Computed values

Within AM05, Sn (I-43d) is found to have a density of electronic states g(E) within roughly 0.2 eV on either side of the Fermi level of 0.587 states/eV per atom.
PdPtCoFe (Pmmm) was studied in DFT-PBEsol, where its density of electronic states g(E) within roughly 0.2 eV on either side of the Fermi level equals 0.766 states/eV per atom, its Fermi velocity averaged over the Fermi surface equals 3.736 10⁵ m/s, its spin polarization ratio near the Fermi energy equals -49.41 % and its largest local spin magnetic moment μ_spin equals 2.984 μ_B.
Within DFT-PBEsol, Co2Ir (P-3m1) (+2.4% uniaxial strain along [0001], other dimensions held) (remark: not the ground state) is found to have a density of electronic states g(E) within roughly 0.2 eV on either side of the Fermi level of 1.317 states/eV per atom, a Fermi velocity averaged over the Fermi surface of 3.072 10⁵ m/s, a spin polarization ratio near the Fermi energy of -22.62 %, a largest local spin magnetic moment μ_spin of 1.690 μ_B, a strain energy of 9.211 meV atom⁻¹ and a uniaxial stress (tension positive) of 10.14 GPa.
Within DFT-r2SCAN, Co2P (Fm-3m) is found to have a density of electronic states g(E) within roughly 0.2 eV on either side of the Fermi level of 0.453 states/eV per atom and a Fermi velocity averaged over the Fermi surface of 5.592 10⁵ m/s.
NbTaAsP (Imm2) was studied in rSCAN, where its density of electronic states g(E) within roughly 0.2 eV on either side of the Fermi level equals 0.164 states/eV per atom.
Os2ThGe2 (I4/mmm) was studied in DFT (LDA), where its density of electronic states g(E) within roughly 0.2 eV on either side of the Fermi level equals 0.547 states/eV per atom.
Within DFT-r2SCAN, Ag (Fm-3m) is found to have a density of electronic states g(E) within roughly 0.2 eV on either side of the Fermi level of 0.257 states/eV per atom, a Fermi velocity averaged over the Fermi surface of 14.73 10⁵ m/s, a Hill-averaged shear modulus GH of 30.47 GPa, a polycrystalline Young's modulus (Hill) of 83.23 GPa, a Poisson's ratio (Voigt–Reuss–Hill average) of 0.366 and a longitudinal wave speed cL in a polycrystal of 3.728 km s⁻¹. As measured, it has a shear modulus of 30.3 GPa (293 K, isotropic aggregate), a Young's modulus of 83 GPa (polycrystal, annealed, commercial purity), a Poisson's ratio of 0.367 (isotropic) and a longitudinal speed of sound of 3.65 km/s (isotropic).
Within DFT (LDA), FePdB2 (Amm2) is found to have a density of electronic states g(E) within roughly 0.2 eV on either side of the Fermi level of 0.558 states/eV per atom, a Fermi velocity averaged over the Fermi surface of 2.709 10⁵ m/s, a spin polarization ratio near the Fermi energy of -15.35 % and a largest local spin magnetic moment μ_spin of 0.905 μ_B.
Sb2S2Te (I4/mmm) (at 1 GPa) was studied in revTPSS (remark: doubtful), where its density of electronic states g(E) within roughly 0.2 eV on either side of the Fermi level equals 0.126 states/eV per atom.
Within DFT-PBEsol, Pt2ThGe2 (P4/nmm) (-1% biaxial strain in the (001) plane) is found to have a density of electronic states g(E) within roughly 0.2 eV on either side of the Fermi level of 0.406 states/eV per atom and an average in-plane stress (σxx + σyy)/2 (tensile > 0) of -1.452 GPa.
FeCoPtNi (Pmmm) was studied in DFT-PBE, where its density of electronic states g(E) within roughly 0.2 eV on either side of the Fermi level equals 0.677 states/eV per atom, its spin polarization ratio near the Fermi energy equals -53.68 %, its Hill-averaged shear modulus GH equals 102.1 GPa, its polycrystalline Young's modulus (Hill) equals 262.9 GPa and its largest local spin magnetic moment μ_spin equals 2.891 μ_B.
Within DFT (LDA), ZrPb (Pm-3m) (on the lattice of LiPb) is found to have a density of electronic states g(E) within roughly 0.2 eV on either side of the Fermi level of 1.371 states/eV per atom.
CuPt-ordered Ga2AsSb (R3m) was studied in DFT-PBE (remark: doubtful), where its density of electronic states g(E) within roughly 0.2 eV on either side of the Fermi level equals 0.020 states/eV per atom.
Within DFT (LDA), Au (Im-3m) is found to have a density of electronic states g(E) within roughly 0.2 eV on either side of the Fermi level of 0.299 states/eV per atom and a Fermi velocity averaged over the Fermi surface of 13.53 10⁵ m/s.
Within DFT-PBE, Ta2PAsS6 (Cm) is found to have a density of electronic states g(E) within roughly 0.2 eV on either side of the Fermi level of 0.498 states/eV per atom.
Within DFT-PBE, NbZnLi2O4 (P-6m2) (on the lattice of Li2ZnVO4) (remark: doubtful) is found to have a density of electronic states g(E) within roughly 0.2 eV on either side of the Fermi level of 0.049 states/eV per atom.
CuSr2TeO6 (I4/mmm) (on the lattice of Ba2CuTeO6) was studied in DFT-PBE, where its density of electronic states g(E) within roughly 0.2 eV on either side of the Fermi level equals 0.034 states/eV per atom, its spin polarization ratio near the Fermi energy equals -46.19 % and its largest local spin magnetic moment μ_spin equals 0.717 μ_B. Experimentally, unstrained CuSr2TeO6 (I4/m) has an ordered moment of 0.69 μB (for Cu, at 1.5 K, by neutron diffraction).
wüstite (FeO) (-2% biaxial strain in the (001) plane) was studied in DFT (LDA) (remark: doubtful), where its density of electronic states g(E) within roughly 0.2 eV on either side of the Fermi level equals 0.966 states/eV per atom and its spin polarization ratio near the Fermi energy equals -47.20 %.
NbTiSr2O6 (P4/mmm) (at 2 GPa) was studied in DFT-PBEsol, where its density of electronic states g(E) within roughly 0.2 eV on either side of the Fermi level equals 0.195 states/eV per atom.
TaWMoRu (F-43m) (+1% biaxial strain in the (001) plane) was studied in DFT-PBEsol, where its density of electronic states g(E) within roughly 0.2 eV on either side of the Fermi level equals 0.782 states/eV per atom, its Fermi velocity averaged over the Fermi surface equals 3.848 10⁵ m/s, its strain energy equals 4.583 meV atom⁻¹ and its average in-plane stress (σxx + σyy)/2 (tensile > 0) equals 4.825 GPa.
Co5Ge2Si3 (P4/mmm) (at 8 GPa) was studied in rev-vdW-DF2, where its density of electronic states g(E) within roughly 0.2 eV on either side of the Fermi level equals 0.665 states/eV per atom, its spin polarization ratio near the Fermi energy equals -25.30 % and its largest local spin magnetic moment μ_spin equals 0.486 μ_B.
NbN (P63mc) was studied in DFT-PBEsol, where its density of electronic states g(E) within roughly 0.2 eV on either side of the Fermi level equals 0.292 states/eV per atom and its Fermi velocity averaged over the Fermi surface equals 3.133 10⁵ m/s.
Cr3InN (Pm-3m) was studied in DFT-PBE, where its density of electronic states g(E) within roughly 0.2 eV on either side of the Fermi level equals 1.163 states/eV per atom.
MoWN2 (P-3m1) was studied in DFT-PBE, where its density of electronic states g(E) within roughly 0.2 eV on either side of the Fermi level equals 0.437 states/eV per atom and its Fermi velocity averaged over the Fermi surface equals 7.352 10⁵ m/s.